Calculated properties

Q: What does mBEEF give for RbPrS₂ in R-3m?
A: The maximum local spin moment is 1.926 μ_B.

Task: estimate the PBEsol result for Ba₂LaRuO₆ in R-3.
Answer: maximum local spin moment 1.948 μ_B
In the lab, Ba2LaRuO6 (P-1) shows an ordered moment of 1.96 μB (powder, for Ru, neutron diffraction).

Q: What does OFR2 give for Cs₂NiF₄ in I4/mmm?
A: The maximum local spin moment is 1.657 μ_B.

Task: estimate the PBEsol result for LiErS₂ in R-3m.
Answer: maximum local spin moment 2.754 μ_B

Q: What does HSE06 give for Ba2CoAuN2 in Pmmm (on the lattice of Ba2CoCuN2)?
A: The maximum local spin moment is 1.757 μ_B.

Task: estimate the AM05 result for CaCr₂S₄ in P2/m (120° spin spiral).
Answer: maximum local spin moment 2.838 μ_B and relative energy (ferromagnetic start = 0) -1.618 meV per Cr atom

Q: What does PBEsol+SOC give for Sr₂LaRuO₆ in P-1?
A: The maximum local spin moment is 1.952 μ_B and the maximum absolute site-resolved orbital moment m_orb is 0.034 μ_B.

Task: estimate the DD-PBE0 result for HoBi₂O₄I in P4/mmm.
Answer: maximum local spin moment 3.910 μ_B

Q: What does BLYP give for In₂VF₆ in C2/m (AFM, alternating (001) planes)?
A: The maximum local spin moment is 1.005 μ_B.

Q: What does PBEsol give for Li₃CuF₆ in R3?
A: The maximum local spin moment is 1.065 μ_B.

Task: estimate the rVV10 result for C₁₂H₁₀CuN₁₂ in P-1.
Answer: maximum local spin moment 0.617 μ_B

Q: What does PBEsol give for TiVO₃ in R3c (remark: not the ground state)?
A: The maximum local spin moment is 1.028 μ_B.

Q: What does PBEsol give for Li₃PuO₄ in I4/mmm?
A: The maximum local spin moment is 3.249 μ_B.

Task: estimate the HSE06 result for CrTiN2 in Pm (on the lattice of CrWN2).
Answer: maximum local spin moment 2.715 μ_B

Task: estimate the r2SCAN result for LiFeCrF₆ in C2/c.
Answer: maximum local spin moment 3.750 μ_B

Task: estimate the M06-SX result for Hf₃Cr₂C₂N₃ in I4mm.
Answer: maximum local spin moment 3.296 μ_B

Q: What does mTASK give for MgMnMo2O8 in P2 (+0.5% biaxial strain in the (010) plane)?
A: The maximum local spin moment is 4.619 μ_B.

Task: estimate the PBE result for W₃NiB₃ in Cmcm.
Answer: maximum local spin moment 0.000 μ_B

Q: What does PBEsol give for Sn₂CoN₂ in I4/mmm (remark: doubtful)?
A: The maximum local spin moment is 1.339 μ_B.

Q: What does r2SCAN give for K₃CeAs₂S₈ in P2₁/c (at the lattice parameters of K₃CeP₂S₈)?
A: The maximum local spin moment is 0.980 μ_B.

Task: estimate the B1WC result for CuAlF₆ in P-3 (-2.4% isotropic strain within the (0001) plane) (remark: doubtful).
Answer: maximum local spin moment 1.152 μ_B

Task: estimate the LDA+U result for NpO₂F₂ in R-3m (+3% uniaxial strain parallel to [11-20]).
Answer: maximum local spin moment 1.121 μ_B

Q: What does r2SCAN give for CuV3O8 in C2/m (-0.5% biaxial strain in the (010) plane)?
A: The maximum local spin moment is 0.836 μ_B, the average in-plane normal stress (+ tensile, − compressive) is 0.097 GPa, the near-Fermi-level density of states (DOS, window half-width ≈ 0.4 eV) is 0.211 states/eV per atom and the spin polarisation near the Fermi level is 13.90 %.

Q: What does r2SCAN give for NbVF₆ in I4/mmm (+2% isotropic strain within the (110) plane)?
A: The maximum local spin moment is 2.518 μ_B.